Calculated properties

## tetragonal Mn<sub>2</sub>ZnAl in P4/mmm
PBEsol results
lattice constant a: 2.711 Å
unit cell dimension c: 6.947 Å
calculated density: 6.579 g/cm3
mean nearest-neighbour (NN) spacing: 2.586 Å
shortest bond length from Mn to its first coordination sphere: 2.586 Å
distance from manganese to the furthest atom in its first coordination sphere: 2.711 Å

## tetragonal ordered Nb<sub>0.5</sub>Ta<sub>0.5</sub>C in P4/mmm
PET-MAD-S 1.6 (machine-learned potential) results
frequency of the lowest Γ-point optical mode (negative values denote imaginary frequencies): 28.79 cm-1

## rhombohedral vanadium(III) chloride in R-3, +1.5% biaxial strain in the (0001) plane, other dimensions held
rVV10 results
remark: not the ground state
mean nearest-neighbour (NN) spacing: 2.401 Å
shortest bond length from Cl to its first coordination sphere: 2.401 Å
distance from chlorine to the furthest atom in its first coordination sphere: 2.403 Å

## B20 manganese monosilicide
LAK results
computed bandgap: 0.0 eV
lab value: band gap 0 eV (a metal, no gap)

## cubic boron phosphide
SevenNet-l3i5 (machine-learned potential) results
remark: without LO-TO splitting
highest phonon wavenumber at q = 0 (without LO–TO splitting): 600 cm-1
lab value: highest zone-centre phonon 794 cm⁻¹ (zinc blende, 300 K, Raman scattering)

## monoclinic CaBaHfZrO<sub>6</sub> in Pm, +3% uniaxial strain along [100], other dimensions held
r2SCAN results
mean nearest-neighbour (NN) spacing: 2.154 Å
shortest bond length from O to its first coordination sphere: 2.010 Å
distance from oxygen to the furthest atom in its first coordination sphere: 2.264 Å

## trigonal Al<sub>2</sub>NP in P3m1
PET-MAD-S 1.6 (machine-learned potential) results
C<sub>44</sub>: 60.87 GPa
Poisson's ratio (Hill): 0.269
H<sub>V</sub> (empirical estimate): 10.07 GPa
polycrystalline longitudinal sound velocity: 8.752 km/s
transverse acoustic velocity v<sub>T</sub> in polycrystalline form: 4.918 km/s
θ<sub>D</sub> from the mean sound velocity: 662.1 K

## trigonal ZrSiC<sub>2</sub> in P3m1, P3m1 order with 38% unlike pairs
r2SCAN results
computed bandgap: 0.4 eV